Simulation summary

With SCAN, we obtain for TiNbSi₂ [#47] a volume of 15.1 Å^3/atom. Calculations on In3AlSb4 [R3m] (+3% biaxial strain in the (0001) plane) with PBEsol yield a volume of 34.7 Å^3/atom. Calculations on orthorhombic calcium fluoride with PBE yield a volume of 12.9 Å^3/atom. In experiments on CaF2 (Fm-3m), the volume is 13.59 Å³/atom (298 K, diffraction). Calculations on TlTi5S8 [C2/m] (+1.2% biaxial strain in the (001) plane) with PET-OMAD-S (machine-learned potential) yield a volume of 18.0 Å^3/atom. With PET-OMAD-S (machine-learned potential), we obtain for MoPt₂ [#71] (biaxially strained by +1.2% in the (001) plane) a volume of 15.1 Å^3/atom. In experiments on unstrained MoPt2 (Immm), the volume is 15.06 Å³/atom (diffraction). Calculations on double perovskite BYNO (uniaxial [111] strain of -4.5%) with PBEsol yield a volume of 14.6 Å^3/atom. Experimentally, unstrained Ba2YNbO6 (Fm-3m) has a volume of 14.99 Å³/atom (diffraction). With PET-MAD-S 1.6 (machine-learned potential), we obtain for Cu₂CdTiTe₄ [#121] (uniaxial [110] strain of -1%) a volume of 28.9 Å^3/atom. With r²SCAN, we obtain for millerite (NiS) [R3m] a volume of 13.6 Å^3/atom. When it is measured, the volume is 14.02 Å³/atom (diffraction). Calculations on monoclinic gallium sesquisulfide [#9] with PBE yield a volume of 22.7 Å^3/atom. In experiments on Ga2S3 (Cc), the volume is 21.34 Å³/atom (294 K, diffraction). With GFN1-xTB (tight binding), we obtain for wurtzite AlAs [P63mc] (+3% biaxial strain in the (0001) plane) a volume of 22.7 Å^3/atom. Experiment gives unstrained AlAs (F-43m) a volume of 22.67 Å³/atom (diffraction). Calculations on AlB3As4 [Imm2] with rev-vdW-DF2 yield a volume of 16.1 Å^3/atom. With PBE, we obtain for InPb2N [P63/mmc] a volume of 24.1 Å^3/atom. Calculations on gallium(II) telluride [#186] with PBE+D3 yield a volume of 31.0 Å^3/atom. When GaTe (C2/m) is measured, the volume is 29.94 Å³/atom (diffraction). Calculations on Co3Fe [P-6m2] with SevenNet-0 (machine-learned potential) yield a volume of 10.0 Å^3/atom. Calculations on Mg3Zn4O7 [R3m] (R3m order with 29% unlike pairs) with PBE yield a volume of 12.3 Å^3/atom. Calculations on Y3AlN4 [Pm-3m] with PBEsol yield a volume of 13.2 Å^3/atom.